DFT results

Ta4V4Pd [Cm] by HSE03 -> volume 15.5 Å³/atom
Ge2C [I41/amd] by PBEsol -> volume 15.1 Å³/atom
potassium chromite (KCrO2) [P63/mmc] by HSE06 (remark: not the ground state) -> volume 12.0 Å³/atom; vs measured: KCrO2 (R-3m): volume = 11.97 Å³/atom (diffraction)
Mg2Sc2MnS6 [C2/m] by PBEsol -> volume 18.8 Å³/atom
magnesium acetylide (MgC2) [P42/mnm] by PBEsol -> volume 12.6 Å³/atom
ZrSeTe [Cm] by rVV10 -> volume 29.0 Å³/atom
In3Ga2As3Sb2 [F222] by PBEsol (remark: doubtful: it relaxed to a cell whose proportions differ from the given one's by over 8%) -> volume 28.4 Å³/atom
InSn [P-6m2] by PET-MAD-S 1.6 (machine-learned potential) (remark: doubtful: it relaxed to a cell whose proportions differ from the given one's by over 8%) -> volume 26.4 Å³/atom
BaO10 [P4/mmm] by rev-vdW-DF2 -> volume 17.3 Å³/atom
HfPd4Zn5 [P4/mmm] by PBEsol -> volume 14.4 Å³/atom
CsGeSb [Cmc21] by r2SCAN -> volume 36.6 Å³/atom
Sc5Sb4Se [I4/m] by HISS -> volume 24.2 Å³/atom